Computed values

With LDA, we obtain for Cr2SeTe [Amm2, no. 38] (biaxially strained by -2.25% in the (100) plane, cell otherwise fixed) a net magnetic moment μ of 0.00 μB per atom.
With GW (G₀W₀@PBE), we obtain for ScAl3O6 [Cm, no. 8] (+3.6% biaxial strain parallel to (100)) a computed band gap Eg of 6.68 eV.
Calculations on zinc-blende SiGe [F-43m] (+1.8% shear strain between [110] and [001]) with PBE0 yield a computed band gap Eg of 1.72 eV. Experiment gives Si0.5Ge0.5 (alloy, amorphous) an optical gap of 1.45 eV (film, hydrogenated a-Si,Ge:H, about 50 at.% Ge, glow discharge, Tauc plot).
With rev-vdW-DF2, we obtain for Sn2CGe [P-6m2, no. 187] (remark: doubtful) an average Fermi velocity of 4.888 10⁵ m/s.
Calculations on NbWGe2Si2 [Amm2] (on the lattice of VWGe2Si2) with r2SCAN yield an average nearest-neighbor distance of 2.629 Å and an avg. NN distance at the Nb site (10 neighbors) of 2.646 Å.
Calculations on strontium bromide iodide [P4/nmm, no. 129] with WC yield a computed direct gap Eg,dir of 3.213 eV. In experiments on SrIBr (Pnma), the optical gap is 5.7 eV (78 K).
Calculations on ScPb2NbO6 [Pmm2, no. 25] with PBE (remark: doubtful) yield a mh* (harmonic average over directions) of 0.623 m_0.
Calculations on wurtzite aluminum antimonide (+2% biaxial strain parallel to (10-10)) with PBE (remark: doubtful: the k-points may have missed a band edge, or a crossing of bands) yield a computed band gap Eg of 0.87 eV. Experiment gives unstrained AlSb (phase not stated) a band gap of 1.6 eV (indirect, conduction minimum near X).
With LDA, we obtain for Mo2S3Se [P3m1, no. 156] (ε = +3.6% along [1-100], all other strain components zero) a computed band gap Eg of 0.47 eV. When Mo2S3Se (alloy, P63/mmc) is measured, the optical gap is 1.79 eV (1 layer, photoluminescence).
Calculations on Hf2ZrTiO8 [P-42m, no. 111] (biaxially strained by -1.5% in the (001) plane, cell otherwise fixed) with PET-OMAD-S (machine-learned potential) yield a strain energy Es of 8.361 meV per atom and an avg. in-plane stress (+ = tension) of -8.810 GPa.
With r2SCAN, we obtain for SnMoSe4 [P-6m2, no. 187] (+0.75% biaxial strain parallel to (0001)) an electronic density of states near the Fermi level (within about 0.2 eV) of 0.238 states/eV per atom.
With PBE, we obtain for a free-standing 2D crystal of bismuth selenide (biaxially strained in plane by +3%) (remark: without LO-TO splitting) a highest optical phonon frequency at Γ of 162 cm-1.